r2SCAN predicts that a randomly mixed alloy of Al$_{0.5}$Pd$_{0.5}$F$_3$ [R$\bar{3}$c, No. 167] has a ΔH$_f$ of -2.6 eV per atom. r²SCAN+rVV10 gives a randomly mixed alloy of Bi$_{1.267}$As$_{0.733}$Te$_3$ [R$\bar{3}$m, No. 166] a ΔH$_f$ of -0.2 eV per atom. r2SCAN predicts that Bi$_4$MnS$_7$ [C2/m, No. 12] has a ΔH$_f$ of -0.5 eV per atom. r2SCAN gives a randomly mixed alloy of SrIn$_{1.75}$Y$_{0.25}$O$_4$ [Pnma, No. 62] a ΔH$_f$ of -2.4 eV per atom. r2SCAN gives AsCu$_2$ [P4/nmm, No. 129] a ΔH$_f$ of 0.0 eV per atom. r2SCAN gives a randomly mixed alloy of Zr$_{0.733}$Ti$_{0.267}$N [Fm$\bar{3}$m, No. 225] a ΔH$_f$ of -1.9 eV per atom. When ZrPt3 (P63/mmc) is measured, the formation enthalpy is -552 kJ/mol (298 K). r2SCAN gives L12 ZrPt3 [Pm-3m] a ΔH$_f$ of -1.1 eV per atom. r²SCAN+rVV10 gives a randomly mixed alloy of PbSe$_{0.244}$S$_{0.756}$ [Fm$\bar{3}$m, No. 225] a ΔH$_f$ of -0.7 eV per atom. r2SCAN predicts that a randomly mixed alloy of Sc$_{0.5}$Ti$_{0.5}$N [Fm$\bar{3}$m, No. 225] (remark: Its Ti was calculated without spin, though such an ion may have a moment. In our three tests the state with spin was the lower, so these values may be a wrong state's) has a ΔH$_f$ of -2.1 eV per atom. Measurements on Ca2V2O7 (P-1) find a formation enthalpy of -3083 kJ/mol (298 K, Kubaschewski's thermochemical tables). r2SCAN gives Ca$_2$V$_2$O$_7$ (calcium pyrovanadate) [P$\bar{1}$, No. 2] a ΔH$_f$ of -3.0 eV per atom. r2SCAN predicts that a randomly mixed alloy of Cu$_2$Cd$_{0.5}$Mn$_{0.5}$SnS$_4$ [I$\bar{4}$2m, No. 121] has a ΔH$_f$ of -0.6 eV per atom. r2SCAN predicts that a randomly mixed alloy of SrRu$_{0.5}$As$_{1.5}$O$_6$ [P$\bar{3}$1m, No. 162] has a ΔH$_f$ of -1.9 eV per atom. r²SCAN+rVV10 gives MgPtSe$_2$ [Immm, No. 71] a ΔH$_f$ of -0.8 eV per atom. r2SCAN predicts that a randomly mixed alloy of Cu$_{0.625}$Ag$_{0.375}$GaS$_2$ [I$\bar{4}$2d, No. 122] has a ΔH$_f$ of -0.7 eV per atom. r²SCAN+rVV10 gives Pb4BiO4(PO4) [P-1] a ΔH$_f$ of -1.7 eV per atom. r2SCAN predicts that wurtz-stannite Ag$_2$CdGeS$_4$ has a ΔH$_f$ of -0.4 eV per atom.